With LDA, we obtain for Cs₃As (Fm3̄m) (at 2 GPa) a volume of 35 Å³ per atom. Experimentally, Cs3As (P63cm) at ambient pressure has a volume of 46.77 Å³/atom (293 K, diffraction).

With PBE, we obtain for Li4Au2GaPb (R3m) (-3% biaxial strain in the (10-10) plane, other dimensions held) a mean distance to the nearest neighbour of 2.635 Å, a shortest distance from Ga to its first shell of neighbours of 2.574 Å and a longest distance from Ga to its first shell of neighbours of 2.770 Å.

With revTPSS, we obtain for ordered Ta₀.₅Nb₀.₅C (P3̄m1) a volume of 12 Å³ per atom.

Calculations on ordered Nb₀.₅Ta₀.₅Si (P4/mmm) with PBE yield an energy of formation of -0.1 eV per atom.

With PBEsol, we obtain for ZrPtNi2Si4 (Pm) (at 4 GPa) a lattice constant a of 4.781 Å, a lattice constant b of 3.596 Å, a lattice constant c of 6.333 Å, a density of 7.907 g/cm³, a mean distance to the nearest neighbour of 2.353 Å and a shortest distance from Ni to its first shell of neighbours of 2.245 Å.

Calculations on Mg6S2Se3Te (P3m1) with PET-OMAD-S+D3(BJ) (machine-learned potential) yield a volume of 25 Å³ per atom.

With PBEsol, we obtain for InLiSe₂ (P4̄m2) a hole mass (harmonic mean over directions) of 0.396 m_e, a shear modulus (Hill average) of 13.48 GPa, a Young's modulus (Hill average) of 35.96 GPa, an elastic constant C11 of 70.64 GPa and an elastic constant C12 of 16.96 GPa.

Calculations on PtCo₃Fe₂ (Cmmm) with EAM (force field) yield a shear modulus (Hill average) of 77.82 GPa, a Young's modulus (Hill average) of 209.4 GPa, a Poisson's ratio (Hill average) of 0.345, a longitudinal speed of sound in a polycrystal of 5.306 km/s, a transverse speed of sound in a polycrystal of 2.579 km/s and an elastic Debye temperature of 382.9 K.

Calculations on NiLa₂SiS₆ (P4/mmm) (at 5 GPa) with PBEsol yield a lattice constant a of 4.465 Å, a lattice constant c of 8.888 Å, a density of 5.220 g/cm³, a mean distance to the nearest neighbour of 2.394 Å, a shortest distance from S to its first shell of neighbours of 2.220 Å and a longest distance from S to its first shell of neighbours of 2.232 Å.

With PBEsol, we obtain for Sn₂HfMg₃O₉ (P4/mmm) an energy of formation of -2.0 eV per atom.

Calculations on ZnNi₄Zr (F4̄3m) with PBEsol yield an energy of formation of -0.4 eV per atom.

Calculations on tetragonal TiPbO₃ (P4mm) (-0.5% biaxial strain in the (001) plane) with SCAN yield a calculated smallest direct gap of 3.210 eV.

Calculations on rhodochrosite (MnCO₃) with PBE+U yield a largest spin moment on one atom of 4.664 μB. In the lab, it shows an ordered moment of 5 μB (calcite, for Mn).

Calculations on BiTlS₂ (R3̄m) with revPBE yield a lowest optical phonon at the zone centre (negative if imaginary) of 35.50 cm⁻¹.

Calculations on ordered GeS₀.₂₅Se₀.₇₅ (Imma) with HSE03 (remark: doubtful: the step to a band edge, which was taken from another method's bands, may not hold here) yield a calculated band gap of 0.0 eV. Measurements on GeS0.25Se0.75 (alloy, Pnma) find a band gap of 1.27 eV (nanostructure, diffuse reflectance).

Calculations on InGaAlAs3 (Imm2) (-1.5% biaxial strain in the (100) plane) with PET-OMAD-S (machine-learned potential) yield a volume of 24 Å³ per atom.